Task: estimate the r2SCAN+D3 result for eta-TiNi3.
Answer: bulk modulus 223 GPa

Q: What does revPBE+D3 give for KPb2Cl5 (P2_1/c, monoclinic) (remark: it relaxed far from the starting structure)?
A: The bulk modulus is 25 GPa.

Q: What does r2SCAN+rVV10 give for reedmergnerite (NaSi3BO8)?
A: The bulk modulus is 79 GPa.
Measurements on it find a bulk modulus of 68.7 GPa (triclinic feldspar, B ordered in T1o, high-pressure powder X-ray diffraction).

Q: What does PBE0 give for rock-salt YSb (Fm-3m)?
A: The bulk modulus is 64 GPa.
When YSb (Fm-3m) is measured, the bulk modulus is 66 GPa (NaCl type).

Q: What does PBE0 give for epsilon-FeSi (P2_13, cubic)?
A: The bulk modulus is 157 GPa.
When FeSi (P213) is measured, the bulk modulus is 172 GPa (B20, powder, X-ray diffraction in multianvil apparatus).

Q: What does revPBE, Reuss's bound, as under hydrostatic pressure give for Li2B4O7 (I4_1cd, tetragonal)?
A: The bulk modulus is 37 GPa.

Q: What does HSE06+D3 give for LaNiO2 (P4/mmm, tetragonal)?
A: The bulk modulus is 169 GPa.

Task: estimate the PBEsol, Reuss's bound at 300 K, on the crystal relaxed again in that result for Cr2AlC MAX phase (P63/mmc).
Answer: bulk modulus 193 GPa
Experiment gives Cr2AlC (P63/mmc) a bulk modulus of 138 GPa (sound velocities).

Q: What does r2SCAN meta-GGA give for face-centered cubic Pt?
A: The bulk modulus is 271 GPa.
Experiment gives it a bulk modulus of 278.3 GPa (298 K, isothermal).

Task: estimate the PBE+D3 result for δ-AlO(OH) (Pmn2_1, orthorhombic).
Answer: bulk modulus 167 GPa
Experiment gives it a bulk modulus of 152 GPa (powder, static compression).

Task: estimate the optB88-vdW, under hydrostatic pressure result for FeOCl (Pmmn, orthorhombic).
Answer: bulk modulus 30 GPa
Measurements on it find a bulk modulus of 45 GPa (FeOCl type, 6 K, XRD equation of state).

Task: estimate the revPBE+D3 result for chalcopyrite CuAlS2.
Answer: bulk modulus 92 GPa
In experiments on CuAlS2 (I-42d), the bulk modulus is 94 GPa (chalcopyrite).

Task: estimate the r2SCAN meta-GGA result for rock-salt MgS (Fm-3m, cubic).
Answer: bulk modulus 81 GPa
Measurements on MgS (Fm-3m) find a bulk modulus of 78.9 GPa.

Q: What does vdW-DF-cx give for tongbaite (Cr3C2)?
A: The bulk modulus is 343 GPa.
In experiments on it, the bulk modulus is 292 GPa (powder, synchrotron XRD in a diamond anvil cell to 44.5 GPa).

Task: estimate the r2SCAN meta-GGA result for DyVO4 (I41/amd).
Answer: bulk modulus 144 GPa
Experiment gives it a bulk modulus of 118 GPa (powder, high-pressure X-ray diffraction in boron nitride).

Task: estimate the HSEsol result for BaMn2P2 (I4/mmm, tetragonal).
Answer: bulk modulus 56 GPa

Q: What does DFT-LDA give for hcp Zn?
A: The bulk modulus is 98 GPa.
Experiment gives Zn (P63/mmc) a bulk modulus of 70 GPa (hexagonal).

Task: estimate the MS2 result for 2H-MoSe2.
Answer: bulk modulus 30 GPa
As measured, MoSe2 (P63/mmc) has a bulk modulus of 45.7 GPa (2H, high-pressure X-ray diffraction).

Q: What does BEEF-vdW give for ReO3-type ScF3?
A: The bulk modulus is 85 GPa.
Measurements on it find a bulk modulus of 60 GPa (powder, high-pressure diffraction in silicone oil).

Q: What does rev-vdW-DF2 give for cubic Na2S?
A: The bulk modulus is 29 GPa.
In the lab, it shows a bulk modulus of 49.4 GPa (antifluorite, isothermal, literature value used as model input).

Q: What does PBEsol, Reuss's bound at 300 K, on the crystal relaxed again in that give for Ti2CS MAX phase?
A: The bulk modulus is 188 GPa.
Experimentally, it has a bulk modulus of 191 GPa (powder, synchrotron X-ray diffraction in a diamond anvil cell to 47 GPa).

Task: estimate the vdW-DF3-opt2 result for CeS (Fm-3m).
Answer: bulk modulus 94 GPa
When CeS (Fm-3m) is measured, the bulk modulus is 82 GPa (powder, isothermal, static compression).

Task: estimate the PBE+D3 result for colquiriite LiCaAlF6.
Answer: bulk modulus 70 GPa

Q: What does vdW-DF-cx, under hydrostatic pressure give for orthorhombic Bi2S3?
A: The bulk modulus is 40 GPa.
Experiment gives it a bulk modulus of 36.6 GPa (pressure-volume equation of state).